Calculated properties

Compound; Symmetry; Case; Method; Remark; Result; experiment
ScInAl₂N₄; I-4; Cd dopant on an Al site (site 1 of 2), under -1% of biaxial strain in the (001) plane, 12.5% Cd; PBEsol; -; "net spin magnetisation per cell 0.998 Bohr magnetons; highest spin moment of any atom 0.126 Bohr magnetons"; -
H₂CdO₂; P-3m1; F dopant on an O site, under -1.6% of biaxial strain in the (0001) plane (on the ordered crystal's own axes), 1 in 12; SevenNet-l3i5+D3(BJ) (machine-learned potential); -; substitutional energy -0.54 eV; -
InGa₃Al₂P₆; P1; neutral Al vacancy defect (site 2 of 2), 24-atom cell; PBE; -; "average outward displacement of the defect's nearest neighbors -0.053 Å; maximum atomic displacement in the host lattice 0.370 Å"; -
AuCuSn₂; P-3m1; -; PBEsol; without LO-TO splitting; highest Γ-point phonon frequency 210 1/cm; -
(1 0 0) indium bismuthide surface; P4/nmm; 9.8 Å film; RPBE; -; specific surface energy 0.30 J/m^2; -
C49 zirconium disilicide; -; neutral Zr vacancy defect, 30-atom cell; WC; -; average DOS within approximately ±0.4 eV of the Fermi level 0.246 states/eV per atom; -
(0 0 1) lutetium niobate surface; P2/c; 5.2 Å film; HSE06@PBE; -; CBM depth below vacuum 2.59 eV; -
ordered Ga₀.₇₅Al₀.₂₅N; P3m1; C dopant on a N site (site 3 of 4), 1 in 16; PBE0; -; "theoretical largest gap near E_F 2.535 eV; theoretical E_LUMO − E_HOMO 0.000 eV; net spin magnetisation per cell 1 Bohr magnetons; highest spin moment of any atom 0.320 Bohr magnetons"; Ga0.75Al0.25N (alloy, P63mc): band gap = 3.95 eV (film, 106 nm, 300 K, spectroscopic ellipsometry)
HfSn₂S₆; C2/m; isolated sheet, 1 layer; r²SCAN; -; VBM depth below vacuum 6.93 eV; -
reidite (zirconium silicate); -; (0 0 1) surface plane, 5.3 Å film; rigid-ion Morse (force field); -; specific surface energy 1.68 J/m^2; -
Ga₄PN₃; P-43m; -; PBEsol; -; cell volume per atom 13.3 Å³/atom; -
ordered PbS₀.₅Se₀.₅; R-3m; neutral Se vacancy defect, 52-atom cell; PBEsol; -; "average outward displacement of the defect's nearest neighbors -0.072 Å; maximum atomic displacement in the host lattice 0.097 Å"; -
GeSi₂N₄; Pm; -; PBE+D3(BJ); -; "theoretical largest gap near E_F 3.521 eV; theoretical E_LUMO − E_HOMO 3.521 eV"; -
(10-10) ordered Sc₀.₅In₀.₅N surface; R-3m; 3.8 Å film; vdW-DF-C09; -; CBM depth below vacuum 4.00 eV; -
Ru2RhNiAl4; R-3m; neutral Ru-on-Rh antisite, 32-atom cell, from the pure elements; PET-OMat-S (machine-learned potential); -; energy of formation 0.81 eV; -
BaCaGa₄P₄; P-3m1; -; PET-MAD-S 1.6 (machine-learned potential); -; "modulus of rigidity (Hill average) 50.38 GPa; VRH-averaged elastic modulus E 119.0 GPa; C11 129.7 GPa; C12 31.45 GPa; C13 28.90 GPa; C33 120.9 GPa"; -
h-ScN; P63/mmc; C substituting for N, 1 in 16; r2SCAN+D3(BJ); -; substitutional energy 4.56 eV; -
Mg₃Zn₄O₇; R3m; neutral Mg vacancy defect (site 2 of 3), 42-atom cell, from the pure elements; SevenNet-0+D3(BJ) (machine-learned potential); -; energy of formation 8.46 eV; -
(1 0 0) Rb₄PCl surface; Pmn2₁; 5.3 Å film; PBEsol; -; "average distance from each atom to its closest neighbor 3.220 Å; slab thickness between the outermost nuclei 3.207 Å; closest atom–atom distance 3.178 Å"; -
Pb6SSe3Te2; P3m1; neutral Cu interstitial, 48-atom cell, from the pure elements; PBEsol; doubtful; energy of formation 0.77 eV; -
Cu₃AgI₄; P-43m; Te dopant on an I site, 25% Te; PBEsol; doubtful; mean distance between the dopant and its 4 nearest neighbours 2.541 Å; -
ordered Sn₀.₅Ge₀.₅N; Ima2; -; r²SCAN; -; cell volume per atom 13.9 Å³/atom; -
(0 1 0) In₃AsSb₂ surface; Imm2; 20.3 Å film; r²SCAN; -; CBM depth below vacuum 4.39 eV; -
(11-20) InAlPAs surface; R3m; 4.1 Å film; LDA; -; theoretical min. direct gap 1.941 eV; -
ordered Hf₀.₆Zr₀.₄N; R-3m; -; r²SCAN; -; average DOS within approximately ±0.4 eV of the Fermi level 0.313 states/eV per atom; -
NbWSSe₃; P3m1; neutral W antisite on the Se site (site 2 of 3), 24-atom cell; GFN1-xTB (tight binding); -; average DOS within approximately ±0.4 eV of the Fermi level 0.602 states/eV per atom; -
HfTa2C3; Immm; (010) surface, 4.5 Å film; optB88-vdW; doubtful: it includes the strain energy of another functional's geometry; specific surface energy 2.12 J/m^2; -
Y₂Sc₂AlN₅; Cm; Pb dopant on a Sc site (site 1 of 2), 16.7% Pb; PBE; -; "unit-cell parameter a 10.87 Å; b-axis lattice constant 3.296 Å; unit-cell edge length c 8.111 Å; mean distance between the dopant and its 6 nearest neighbours 2.495 Å; relative change in volume per atom 2.286 %"; -
(1 0 0) LaCuSbO surface; P4/nmm; 4.1 Å film; PBE; -; specific surface energy 0.59 J/m^2; -
ScNbGa2Sb2; Amm2; (010) surface, 7.9 Å film; PBEsol; -; work function Φ 4.30 eV; -
WRuO₄; Cmmm; -; AM05; -; average DOS within approximately ±0.2 eV of the Fermi level 0.481 states/eV per atom; -
(1 1 0) D03 Fe₃Co surface; Fm-3m; 6.0 Å film; PBE; doubtful; "average DOS within approximately ±0.2 eV of the Fermi level 0.877 states/eV per atom; electron spin polarization in an energy window around E_F -51.20 %"; -